Computed values

When Tl4InBr3I2 [C2/m, no. 12] is calculated with r²SCAN, the mean electronic relative permittivity is 4.996 and the long-wavelength refractive index (mean over directions) is 2.235. When MgCN2 [R-3m, no. 166] (biaxially strained by +2% in the (0001) plane, cell otherwise fixed) is calculated with PBEsol, the static permittivity is 9.0. When Li2SiS3 [Cmc2_1, no. 36] (at p = 6 GPa) is calculated with PBEsol, the lowest optical phonon at the zone centre (negative if imaginary) is 73.98 cm⁻¹, the mean electronic relative permittivity is 4.814 and the long-wavelength refractive index (mean over directions) is 2.194. We ran LDA on SnGe3SeS2Te [Pm] (remark: doubtful: it includes the strain energy of another functional's geometry) and found that its energy of mixing from SnGe3Se3Te and SnGe3S3Te in the Pm structure is 5.410 meV/atom. When MgTaSb [P4/nmm, no. 129] is calculated with MS-B86bl, the calculated band gap is 0.00 eV. We ran PBEsol on Ba2Rh2Zn [R-3m] (-2.4% biaxial strain in the (0001) plane, other dimensions held) (remark: doubtful: two programs disagree under PBEsol) and found that its energy relative to the unstrained cell is 1.521 meV/atom. When BaZn2Sn [R-3m, no. 166] is calculated with r²SCAN, the density of states within about 0.2 eV of the Fermi level is 0.636 states/eV per atom, the mean Fermi velocity is 4.877 10⁵ m/s, the Drude plasma energy (mean over directions) is 4.476 eV, the Drude plasma energy (in the basal plane) is 4.797 eV, the resistivity times mean free path, ρλ (mean over directions) is 14.99 10⁻¹⁶ Ω m² and the resistivity times mean free path, ρλ (in the basal plane) is 13.96 10⁻¹⁶ Ω m². When Sb2S2Se [R3m, no. 160] is calculated with MACE-MPA-0+D3(BJ) (machine-learned potential), the energy of formation is -0.33 eV/atom. When Tl2MgSiS4 [I-42m, no. 121] is calculated with AM05, the calculated smallest direct gap is 0.882 eV. When ZnAlPS [R3m, no. 160] is calculated with HSE06, the calculated band gap is 3.02 eV. We ran PBEsol on Pt3Pd [I4/mmm, no. 139] and found that its volume is 14.9 Å³/atom. When Mn2FeNi9 [P-3m1, no. 164] is calculated with PBEsol, the net moment is 1.20 μB/atom. We ran SCAN on Li2Mg2SbP [P4mm, no. 99] and found that its calculated smallest direct gap is 1.184 eV. We ran GFN1-xTB (tight binding) on Al2InP3 [P6322] and found that its volume is 18.6 Å³/atom. When BaSrS2O8 [R-3, no. 148] (at p = 15 GPa) is calculated with PBEsol, the volume is 11.9 Å³/atom. We ran HSE06 on PtS [P4_2/mmc, no. 131] (applied [110]–[001] shear of +0.75%) and found that its calculated smallest direct gap is 1.764 eV. Experimentally, unstrained PtS (P42/mmc) has a band gap of 0.64 eV (thermal gap). We ran HSE06 on SnC5Si2 [Amm2] and found that its energy of formation is 1.13 eV/atom. We ran HSE06 on Ga4SnSb2Te [I-42m] (at 2 GPa) and found that its calculated band gap is 0.94 eV. We ran MACE-MPA-0 (machine-learned potential) on LuCuO2 [R-3m, no. 166] and found that its bulk modulus is 130 GPa. When Al4SiC4 [P63mc] (+0.75% biaxial strain in the (0001) plane) is calculated with PBEsol, the volume is 11.4 Å³/atom. In the lab, unstrained Al4SiC4 (P63mc) shows a volume of 11.20 Å³/atom (298 K, diffraction). We ran r²SCAN on Mg2Hg2S3Se [R3m] and found that its lowest optical phonon at the zone centre (negative if imaginary) is 19.98 cm⁻¹. When Be3CdTe4 [Cm] is calculated with r²SCAN, the mean distance from Cd to its 4 nearest neighbours is 2.742 Å and the mean distance from Be to its 4 nearest neighbours is 2.501 Å. When Pb3MoO6 [R-3] is calculated with r²SCAN+rVV10, the mean electron mass is 0.51 m_e. When CaAgZn2 [R3m, no. 160] is calculated with r²SCAN+SOC, the calculated band gap is 0.00 eV.